- LuLi3Ag2 (C2/m): HSE06 hybrid DFT (remark: doubtful: the cell and its end members may not have kept one structure) energy of mixing from LuAg5 and LuLi5 in the C2/m structure -100.5 meV/atom
- KLiHgF6 (P312), neutral native K interstitial, 27-atom cell: DFT-LDA (remark: doubtful: the average over energy may be far from the value at the Fermi level itself, and can even change the other way) density of states within about 0.4 eV of the Fermi level 0.574 states/eV per atom
- SrPd12 (Immm), neutral N interstitial, 26-atom cell, Pd-rich: SOGGA (remark: doubtful: it includes the strain energy of another functional's geometry) formation energy 0.38 eV
- (100) CaMgPd surface (Pnma), 14.5 Å film: vdW-DF3-opt1 (remark: doubtful: it includes the strain energy of another functional's geometry) surface energy 1.16 J/m2
- Ru3Rh3Co (R3m): r2SCAN meta-GGA density of states within about 0.4 eV of the Fermi level 1.094 states/eV per atom, spin polarisation near the Fermi level -10.31 %, largest spin moment on one atom 2.162 μB
- (101) Mn4Al3 surface (I4/mmm), 8.4 Å film: DFT (PBEsol) density of states within about 0.2 eV of the Fermi level 0.693 states/eV per atom, spin polarisation near the Fermi level 8.12 %, largest spin moment on one atom 3.068 μB
- 2H-WS2 (P63/mmc), Lu substituting for W, 1 in 8: vdW-DF2 substitution energy 0.08 eV
- hafnium germanate (I4_1/a), substitutional Li impurity at the Ge site, 1 in 8: DFT (PBEsol) net spin moment of the cell 3 μB, largest spin moment on one atom 0.418 μB
- Al2B2P3As (P3m1), (11-20) surface, 5.3 Å film: HSE06 hybrid DFT theoretical smallest direct gap 0.907 eV
- Cu2SnCl6 (R3), two-dimensional (2D) nanosheet, 2 layers: rVV10 hole mass (harmonic mean over directions) 1.574 m_e
- niobium(II) sulfide (P-3m1), substitutional Mo impurity at the Nb site, 1 in 18: GFN1-xTB (tight binding) density of states within about 0.4 eV of the Fermi level 1.645 states/eV per atom
- Rb2AcLaS4 (P2/m), substitutional I impurity at the S site (next to 2 Ac, 1 La and 3 Rb), 1 in 16: HSE06 hybrid DFT (remark: doubtful: it includes the strain energy of another functional's geometry) substitution energy 2.00 eV
- CoAs2O6 (P-31m), (10-11) surface, 6.1 Å film: r2SCAN+rVV10 (remark: not the ground state) magnetic moment 0.33 μB/atom
- ScHf6N8 (Fm-3m), neutral Hf vacancy, 30-atom cell, from the pure elements: MACE-MPA-0 (machine-learned potential) formation energy 4.41 eV
- molybdenum diarsenide (C2/m), substitutional Ca impurity at the Mo site, 16.7% Ca: HSE06 hybrid DFT density of states within about 0.4 eV of the Fermi level 0.202 states/eV per atom
- titanium trisulphide (Cmcm): HSE06+D3 volume 18.7 Å³/atom [lab value: TiS3 (P21/m): volume 18.12 Å³/atom (293 K, diffraction)]
- Hg3SSe2 (Cc), (010) surface, 6.4 Å film: HSEsol ionization potential 5.84 eV
- (110) Ti2Al3 surface (P4/m), 17.7 Å film: r2SCAN meta-GGA surface energy 2.37 J/m2
- In3PAsSb (Pm), neutral As vacancy (site 2 of 2), 24-atom cell: HSE06 hybrid DFT theoretical gap between filled and empty levels 0.000 eV
- Ag4Sn2Se5 (R-3m): HSE06 hybrid DFT (remark: doubtful: it includes the strain energy of another functional's geometry) formation energy -0.16 eV/atom
- (110) PtNi5 surface (P4/mmm), 5.5 Å film: HSE06 hybrid DFT theoretical band gap 0.00 eV
- (010) V4NiGa surface (Cmmm), 12.4 Å film: WC work function 4.70 eV
- Au3Ag7Zn (P3): r2SCAN meta-GGA (remark: doubtful) density of states within about 0.4 eV of the Fermi level 0.237 states/eV per atom
- (11-20) RbMnVCl6 surface (P312), 12.6 Å film: DFT (PBEsol) surface energy 0.18 J/m2